Simulation summary

At the r²SCAN-L level, Cd2Mg2SSe3 (space group Amm2) shows a calculated minimum direct band gap of 1.869 eV.

According to WC, zinc-blende GaN (space group F-43m) (+3% uniaxial strain along [111], other dimensions held) has a calculated minimum direct band gap of 1.267 eV. Measurements on unstrained GaN (zinc-blende, F-43m) find a band gap of 3.27 eV (approximate value).

According to LC-ωPBE, tetragonal AlSb (space group P4₂/mnm) (-1.5% uniaxial strain along [110], other dimensions held) has a calculated minimum direct band gap of 5.297 eV, a strain energy per atom of 3.165 meV per atom and a σ_uniaxial (tensile > 0) of -1.331 GPa. Experiment gives unstrained AlSb (F-43m) a smallest direct gap of 2.32 eV.

At the DFT-PBEsol level, rhombohedral Sr₂SeTe (space group R-3m) (on the lattice of Ca2SeTe) shows a calculated minimum direct band gap of 1.884 eV.

At the DFT (LDA) level, BaPb3O4 (space group I4mm) shows a calculated minimum direct band gap of 2.163 eV.

According to DD-r²SCANH, KCa2InCl6 (space group R3) (on the lattice of KCa2InBr6) has a calculated minimum direct band gap of 6.805 eV.

According to hybrid DFT (HSE06), orthorhombic InAlPSb (space group Pmm2) has a calculated minimum direct band gap of 0.930 eV.

At the r²SCAN0+SOC level, trigonal RbPtO₆Cl (space group P312) (+1% uniaxial strain along [0001], other dimensions held) shows a calculated minimum direct band gap of 4.374 eV.

At the hybrid DFT (HSE06) level, orthorhombic Ca₃SiO (space group Imma) (-3.6% uniaxial strain along [010], other dimensions held) shows a calculated minimum direct band gap of 0.299 eV, a strain energy per atom of 12.38 meV per atom and a σ_uniaxial (tensile > 0) of -5.641 GPa. Experimentally, unstrained Ca3SiO (Imma) has a band gap of 0.87 eV (powder, diffuse reflectance).

At the MS-B86bl level, tetragonal K₄SSe (space group P4/mmm) shows a calculated minimum direct band gap of 2.728 eV.

At the Hartree-Fock level, Cd5Se4Te (space group R3m) shows a calculated minimum direct band gap of 6.323 eV. Experimentally, CdSe0.8Te0.2 (alloy, P63mc) has a band gap of 1.56 eV (film, optical absorption).

According to evGW0@r²SCAN, orthorhombic FeRu₃Ga₁₂ (space group Amm2) has a calculated minimum direct band gap of 0.618 eV.

At the DFT-PBEsol level, GaAl2B2N5 (space group Cm) (+5.4% shear strain between [001] and [010]) shows a calculated minimum direct band gap of 2.947 eV.

At the AM05 level, HgBeZn2S2Se2 (space group P2) (+4.5% shear strain between [001] and [010]) shows a calculated minimum direct band gap of 1.117 eV.

At the PBEsol0 level, NaCuHgGeSSe3 (space group P1) shows a calculated minimum direct band gap of 1.714 eV.

At the hybrid DFT (HSE06) level, Al6WO12 (space group R-3) shows a calculated minimum direct band gap of 4.707 eV.

At the M08-HX level, tetragonal In₄GaAl₃Sb₈ (space group P-4m2) shows a calculated minimum direct band gap of 3.156 eV.

According to hybrid DFT (HSE06), trigonal CsLiPtF₆ (space group P312) has a calculated minimum direct band gap of 4.996 eV.

At the DFT-PBEsol level, Li2InCl3 (space group Immm) shows a calculated minimum direct band gap of 2.835 eV.

At the hybrid DFT (HSE06) level, hexagonal CrSi₂ (-1.5% biaxial strain in the (0001) plane, other dimensions held) shows a calculated minimum direct band gap of 1.702 eV. In experiments on unstrained CrSi2 (P6222), the smallest direct gap is 0.67 eV (optical absorption).

According to HSEsol, cubic ZrFeRhGa (space group F-43m) (+1.5% biaxial strain in the (001) plane, other dimensions held) (remark: doubtful) has a calculated minimum direct band gap of 0.707 eV.

At the WC level, Cu2ZnSiS4 (space group Pc) shows a calculated minimum direct band gap of 1.570 eV. As measured, Cu2ZnSiS4 (wurtz-stannite, Pmn21) has a smallest direct gap of 3.32 eV (300 K).

According to hybrid DFT (HSE06), rhombohedral SnGeSSe (space group R3m) (at 1 GPa) has a calculated minimum direct band gap of 0.440 eV.

At the HSE12s level, wurtzite BeS shows a calculated minimum direct band gap of 6.274 eV.

According to hybrid DFT (HSE06), BaSi2 (space group P4332) (-2% biaxial strain in the (111) plane) has a calculated minimum direct band gap of 0.352 eV, a strain energy per atom of 9.209 meV per atom and a mean in-plane stress (negative in compression) of -3.031 GPa. Experimentally, BaSi2 (Pnma) has a smallest direct gap of 1.39 eV (film, 500 nm, 295 K, direct absorption edge from photocurrent spectrum).

According to DD-RSH-CAM, cubic BN (space group F-43m) (+3.6% uniaxial strain along [111], other dimensions held) has a calculated minimum direct band gap of 10.51 eV. Experimentally, BN (hexagonal (layered), P63/mmc) has a smallest direct gap of 6.42 eV (film, 300 K, photocurrent excitation spectroscopy).

According to r²SCAN+rVV10, MgHg2ZnS4 (space group R3m) has a calculated minimum direct band gap of 0.955 eV.

At the hybrid DFT (HSE06) level, orthorhombic HfSiC₂ (space group Pmc2₁) (-3.6% biaxial strain in the (001) plane) shows a calculated minimum direct band gap of 1.054 eV, a strain energy per atom of 33.53 meV per atom and a mean in-plane stress (negative in compression) of -11.13 GPa.

At the GW (G0W0@HSE06) level, hexagonal BP (space group P-6m2) (-2% uniaxial strain along [1-100]) shows a calculated minimum direct band gap of 1.378 eV. Experiment gives BP (F-43m) a smallest direct gap of 4.25 eV (film, photo- and electroreflectance).

At the hybrid DFT (HSE06) level, Li3H3I2ClBr3 (space group Cm) (+1% biaxial strain in the (001) plane, other dimensions held) shows a calculated minimum direct band gap of 5.271 eV.

At the hybrid DFT (HSE06) level, CoSb2-type IrN₂ (+2.4% biaxial strain in the (010) plane, other dimensions held) shows a calculated minimum direct band gap of 1.639 eV, a strain energy per atom of 31.39 meV per atom and a mean in-plane stress (negative in compression) of 21.98 GPa.

According to hybrid DFT (HSE06), rhombohedral CsSbS₂ (space group R-3m) has a calculated minimum direct band gap of 1.922 eV.